compound  symmetry  method  result  experiment
Hf2SiGeO8  C222  r2SCAN  volumetric mass density 6.912 g cm⁻³; average nearest-neighbour interatomic distance 1.857 Å; a 5.330 Å; unit cell dimension b 9.900 Å; unit-cell edge length c 5.333 Å; ⟨d⟩ from the Si site to its 6 NNs 1.830 Å  -
Ti$_3$Au intermetallic  I4/mmm  r2SCAN  volumetric mass density 8.481 g cm⁻³; average nearest-neighbour interatomic distance 2.770 Å; a 3.917 Å; unit-cell edge length c 8.693 Å; ⟨d⟩ from the Au site to its 12 NNs 2.874 Å  -
Hf4Pt4ZnHg3  P-1  r2SCAN  volumetric mass density 16.27 g cm⁻³; average nearest-neighbour interatomic distance 2.719 Å; a 4.927 Å; unit cell dimension b 7.182 Å; unit-cell edge length c 7.184 Å; average nearest-neighbor distance around Zn (CN = 12) 2.949 Å  -
ScHfZr$_3$ intermetallic  Cm  r2SCAN  volumetric mass density 7.111 g cm⁻³; average nearest-neighbour interatomic distance 3.181 Å; a 10.12 Å; unit cell dimension b 4.508 Å; unit-cell edge length c 7.166 Å; conventional unit cell angle β 134.8 degrees  -
ordered Ge$_{2.5}$Sn$_{1.5}$C$_3$  Cm  r2SCAN  volumetric mass density 5.757 g cm⁻³; average nearest-neighbour interatomic distance 1.909 Å; unit cell dimension b 3.283 Å; unit-cell edge length c 4.859 Å; average first-shell bond length around the Sn site 2.282 Å  -
Y4FeRuNi2  I4/mmm  r2SCAN  volumetric mass density 6.853 g cm⁻³; average nearest-neighbour interatomic distance 2.906 Å; a 4.789 Å; unit-cell edge length c 13.31 Å; average nearest-neighbor distance around Ru (CN = 8) 2.905 Å; average nearest-neighbor distance around Fe (CN = 8) 2.905 Å  -
Cs$_2$NaRhI$_4$Br$_2$  C2/m  r2SCAN  volumetric mass density 4.417 g cm⁻³; average nearest-neighbour interatomic distance 2.862 Å; a 13.88 Å; unit cell dimension b 7.985 Å; unit-cell edge length c 7.262 Å; conventional unit cell angle β 98.32 degrees  -
ScTiN  P3m1  PBEsol  volumetric mass density 4.291 g cm⁻³; average nearest-neighbour interatomic distance 2.110 Å; a 3.076 Å; unit-cell edge length c 5.045 Å; ⟨d⟩ from the Ti site to its 3 NNs 2.073 Å  -
BaCaFe intermetallic  P2$_1$/m  r2SCAN  volumetric mass density 3.399 g cm⁻³; average nearest-neighbour interatomic distance 2.930 Å; a 6.347 Å; unit cell dimension b 4.215 Å; unit-cell edge length c 8.691 Å; conventional unit cell angle β 101.5 degrees  -
CoPd2Si6  P-3m1  r2SCAN  volumetric mass density 5.562 g cm⁻³; average nearest-neighbour interatomic distance 2.363 Å; a 3.900 Å; unit-cell edge length c 9.977 Å; ⟨d⟩ from the Pd site to its 8 NNs 2.474 Å  -
gallium tantalum oxide GaTaO$_4$  Pnc2  HSE06  volumetric mass density 8.197 g cm⁻³; average nearest-neighbour interatomic distance 1.926 Å; a 4.936 Å; unit cell dimension b 4.634 Å; unit-cell edge length c 5.574 Å; ⟨d⟩ from the Ga site to its 6 NNs 2.001 Å  -
CsMgSbBr$_6$  P312  r2SCAN  volumetric mass density 3.501 g cm⁻³; average nearest-neighbour interatomic distance 2.809 Å; a 7.103 Å; unit-cell edge length c 8.233 Å; ⟨d⟩ from the Mg site to its 6 NNs 2.689 Å  -
YGa3O6  R3  r2SCAN  volumetric mass density 6.119 g cm⁻³; average nearest-neighbour interatomic distance 1.968 Å; a 5.197 Å; unit-cell edge length c 13.72 Å; average nearest-neighbor distance around Ga (CN = 6) 2.015 Å; average nearest-neighbor distance around Y (CN = 6) 2.286 Å  -
Mo2Ru3RhSi2  I4mm  r2SCAN  volumetric mass density 10.11 g cm⁻³; average nearest-neighbour interatomic distance 2.534 Å; a 4.006 Å; unit-cell edge length c 13.40 Å; average nearest-neighbor distance around Ru (CN = 13) 2.701 Å; average nearest-neighbor distance around Rh (CN = 13) 2.715 Å  -
K$_2$GeMoN$_4$  I-4  HSE06  volumetric mass density 3.788 g cm⁻³; average nearest-neighbour interatomic distance 2.100 Å; a 5.694 Å; unit-cell edge length c 8.187 Å; ⟨d⟩ from the K site to its 4 NNs 2.898 Å  -
PtAg8  I4/mmm  r2SCAN  volumetric mass density 11.51 g cm⁻³; average nearest-neighbour interatomic distance 2.868 Å; ⟨d⟩ from the Pt site to its 12 NNs 2.869 Å  -
indium tungsten nitride InWN$_3$  P2$_1$/m  PBEsol  volumetric mass density 7.422 g cm⁻³; average nearest-neighbour interatomic distance 1.931 Å; a 5.761 Å; unit cell dimension b 3.425 Å; unit-cell edge length c 7.858 Å; conventional unit cell angle β 100.6 degrees  -
barium magnesium oxide BaMgO$_2$  Cmcm  r2SCAN  volumetric mass density 5.109 g cm⁻³; average nearest-neighbour interatomic distance 2.174 Å; a 3.484 Å; unit cell dimension b 12.07 Å; unit-cell edge length c 5.985 Å; ⟨d⟩ from the O site to its 2 NNs 1.987 Å  -
potassium cadmium bismuth chloride KCdBiCl$_6$  P312  r2SCAN  volumetric mass density 3.356 g cm⁻³; average nearest-neighbour interatomic distance 2.711 Å; a 6.960 Å; unit-cell edge length c 6.760 Å; ⟨d⟩ from the K site to its 6 NNs 3.159 Å  -
Hf2WS3Te3  P3m1  rVV10  volumetric mass density 7.492 g cm⁻³; average nearest-neighbour interatomic distance 2.682 Å; a 3.695 Å; unit-cell edge length c 19.11 Å; ⟨d⟩ from the W site to its 3 NNs 2.477 Å  -
Ge$_6$Se$_2$Te$_3$S  C2  PBEsol  volumetric mass density 5.866 g cm⁻³; average nearest-neighbour interatomic distance 2.659 Å; a 6.979 Å; unit cell dimension b 12.47 Å; unit-cell edge length c 6.989 Å; conventional unit cell angle β 110.1 degrees  -
TaCu$_2$Al intermetallic  P4/mmm  r2SCAN  volumetric mass density 10.12 g cm⁻³; average nearest-neighbour interatomic distance 2.574 Å; a 2.869 Å; unit-cell edge length c 6.676 Å; ⟨d⟩ from the Cu site to its 13 NNs 2.731 Å  -
magnesium zinc silicide MgZnSi  P-62m  r2SCAN  volumetric mass density 3.933 g cm⁻³; average nearest-neighbour interatomic distance 2.562 Å; a 6.719 Å; unit-cell edge length c 3.815 Å; ⟨d⟩ from the Si site to its 12 NNs 2.878 Å  -
magnesium lead fluoride MgPbF$_6$  Fm-3m  r2SCAN  volumetric mass density 4.354 g cm⁻³; average nearest-neighbour interatomic distance 1.988 Å; a 8.078 Å; ⟨d⟩ from the Pb site to its 6 NNs 2.062 Å  -
Lu$_3$O$_4$Br  P4/mmm  r2SCAN  volumetric mass density 8.548 g cm⁻³; average nearest-neighbour interatomic distance 2.311 Å; a 3.828 Å; unit-cell edge length c 8.864 Å; average first-shell bond length around the Lu site 2.226 Å  -
calcium tin lead telluride Ca$_2$SnPb$_3$Te$_6$  C2  HSE06  volumetric mass density 6.514 g cm⁻³; average nearest-neighbour interatomic distance 3.200 Å; a 7.902 Å; unit cell dimension b 13.73 Å; unit-cell edge length c 7.902 Å; conventional unit cell angle β 109.4 degrees  -
ordered Al$_{0.25}$In$_{0.75}$S  Pm-3m  PBEsol  volumetric mass density 5.008 g cm⁻³; average nearest-neighbour interatomic distance 2.746 Å; a 5.492 Å; ⟨d⟩ from the S site to its 6 NNs 2.746 Å  -
ordered InAs$_{0.2}$Sb$_{0.8}$  I-4m2  r2SCAN  volumetric mass density 5.570 g cm⁻³; average nearest-neighbour interatomic distance 2.791 Å; a 4.590 Å; unit-cell edge length c 32.16 Å; ⟨d⟩ from the In site to its 4 NNs 2.803 Å  -
rock-salt LuSe  Fm-3m  PBEsol  volumetric mass density 9.856 g cm⁻³; average nearest-neighbour interatomic distance 2.776 Å; a 5.552 Å; ⟨d⟩ from the Lu site to its 6 NNs 2.776 Å  a = 5.576 Å (diffraction)
Ba$_4$CuAuO$_4$Cl$_2$  C2/m  HSE06  volumetric mass density 5.112 g cm⁻³; average nearest-neighbour interatomic distance 2.357 Å; a 19.51 Å; unit cell dimension b 4.279 Å; unit-cell edge length c 7.410 Å; conventional unit cell angle β 97.20 degrees  -
ZnC$_2$N$_2$S$_2$  C2/m  r2SCAN+rVV10  volumetric mass density 2.565 g cm⁻³; average nearest-neighbour interatomic distance 1.412 Å; a 10.44 Å; unit cell dimension b 3.808 Å; unit-cell edge length c 6.055 Å; conventional unit cell angle β 102.6 degrees  -
Nb2TaRh  P4/mmm  r2SCAN  volumetric mass density 11.50 g cm⁻³; average nearest-neighbour interatomic distance 2.796 Å; a 3.255 Å; unit-cell edge length c 6.400 Å; ⟨d⟩ from the Nb site to its 14 NNs 2.989 Å  -